We ran DFT-PBEsol on Ti2GaC (R3m) (-2% uniaxial strain along [1-100]) and found that its volume is 13.2 Å³ per atom.

When SnReS₄ (C2/m, No. 12) (at 4 GPa) is calculated with r²SCAN+rVV10, the volume is 18.9 Å³ per atom.

When Hf₂PtSe₃Te₃ (Cm, No. 8) is calculated with r²SCAN+D3(BJ), the volume is 26.7 Å³ per atom.

We ran DFT-PBEsol on Nb3Os (P4/mmm) and found that its volume is 16.4 Å³ per atom. In experiments on Nb3Os (Pm-3n), the volume is 16.79 Å³/atom (diffraction).